Calculated properties

[r²SCAN+D4] Li₂Te₇ in P-3m1: exfoliation energy (E_exf) = 20.5 meV Å⁻², exfoliation energy E_exf (dispersion term omitted) = 8.3 meV Å⁻²
[r2SCAN meta-GGA] YCo₃B₂ in P6/mmm: bulk modulus B0 = 210 GPa
[the RPA on parting layers (on PBEsol's orbitals, with r²SCAN+rVV10's spacing and relaxation)] WMoSe₄ in Pm: E_exf (RPA) = 21.4 meV Å⁻²
[HSE06 hybrid DFT] Hf₃Zr₃Ta₂O₆N₂S₈ in P1: calculated smallest direct band-gap energy Eg,dir = 3.43 eV
[HSE06 hybrid DFT] body-centered tetragonal NbO₂ in I4₁/a: calculated smallest direct band-gap energy Eg,dir = 1.64 eV, calculated band gap with SOC = 1.49 eV; vs measured: band gap 0.88 eV
[DD-r²SCANH] CoAlO3 in C2/m: calculated band gap Eg = 4.45 eV
[r2SCAN meta-GGA] (11-22)-oriented Ca₃C₃Se surface in P-6m2: VBM depth below vacuum = 2.84 eV
[r²SCANh] Ca5V3O13 in P63/m: atomic volume = 13.8 Å^3/atom
[r2SCAN meta-GGA] Co2AlB2 in Pmmm (remark: the magnetic order is undecided): magnetic moment = 0.20 μB per atom
[r²SCAN+rVV10] PbZn(BO₃)₂ in R-3: magnetic moment = 0.00 μB per atom
[r2SCAN meta-GGA] NaBa2AlO4 in Cmc21, (100) surface: surface energy = 0.48 J/m^2
[GGA-PBEsol] Pt₄Si₃As in P2₁: bulk modulus B0 = 155 GPa
[r2SCAN meta-GGA] DyTm3O6 in Ibca: modulus of elasticity in shear = 73 GPa, modulus of elasticity = 190 GPa
[r²SCAN+rVV10] (11-20)-oriented NaGaSnP₂ surface in R3m: surface energy = 0.89 J/m^2
[HSE06 hybrid DFT] CsAgHfTe₃ in P2₁/m: calculated smallest direct band-gap energy Eg,dir = 0.83 eV
[GGA-PBEsol] ScZrNi in P4/mbm, compare: structure: GGA-PBEsol atomic volume = 17.97 Å^3/atom, energy of formation ΔEf (GGA-PBEsol) = -0.299 eV/atom, highest PBEsol on-site magnetic moment = 0.00 Bohr magnetons
[HSE06+D3] Sn₂P₂Se₆ in R-3: calculated smallest direct band-gap energy Eg,dir = 1.65 eV, calculated band gap with SOC = 1.36 eV, calculated density = 4.98 g/cm3, energy relative to the most stable decomposition products = 52 meV atom⁻¹; vs measured: Sn2P2Se6 (phase not stated): density 5.11 g/cm³ (monoclinic); Sn2P2Se6 (Pc): band gap 2.0 eV (77 K)
[r2SCAN meta-GGA] HfMoSi2N5 in R3m: bulk modulus B0 = 107 GPa
[r²SCAN+rVV10] YbSc₂ZrS₆ in C2/m: bulk modulus B0 = 54 GPa
[r²SCAN+rVV10] MgCd₂Te₃ in P4₂/mnm: atomic volume = 35.9 Å^3/atom
[r2SCAN meta-GGA] (001)-oriented Co₅Sn₁₁Ru₃Te₁₃ surface in P-1, slab: large: ΔE_F* (r2SCAN) = -0.85 eV
[r2SCAN meta-GGA] MnRhSb in F-43m, elements: metals: formation energy of the most stable exchange antisite pair = 1.22 eV
[r2SCAN meta-GGA] CrZr2VN4 in P63/mmc, (11-28) surface: E_vac − EF = 3.37 eV
[HSE06 hybrid DFT] Zn₃₅Pd₂O₃₉ in P3: calculated band gap with SOC = 2.16 eV, calculated density = 5.81 g/cm3, energy relative to the most stable decomposition products = 52 meV atom⁻¹
[r2SCAN meta-GGA] TlRhGeSeS₃ in R-3, elements: metals: formation energy of the most stable exchange antisite pair = 1.84 eV
[r2SCAN meta-GGA] Ni₃Ru₂Al₆ in Immm: atomic volume = 13.1 Å^3/atom
[r2SCAN meta-GGA] (001)-oriented Sc₆Rh₈Hg₃ surface in P4/mmm (remark: on (001), O nearest to Hg, H to Rh): dissociative adsorption barrier of gas-phase H₂O (r2SCAN) = 1.59 eV, dissociation barrier of adsorbed H₂O (r2SCAN) = 1.75 eV, TS energy for H₂O bond scission calculated with the r2SCAN meta-GGA = 1.59 eV
[r²SCAN+U] Ni₆OF₁₀ in P-1: magnetic moment = 0.00 μB per atom
[an estimate of Ce³⁺'s light (r²SCAN+U ΔSCF and a learned potential's force constants, scaled to measurement)] LiGdSi₂N₄ in Pca2₁: estimated Ce³⁺ 5d–4f photoluminescence (PL) energy = 2.07 eV
[r2SCAN meta-GGA] (101)-oriented AgPO₃ surface in P2₁/c: surface energy = 0.24 J/m^2
[r²SCAN+rVV10] (20-1)-oriented TeSe₅ surface in C2: surface energy = 0.24 J/m^2
[r2SCAN meta-GGA] Sr5H2Si2O8 in P21/c, (001) surface (remark: may be polar): surface energy = 1.19 J/m^2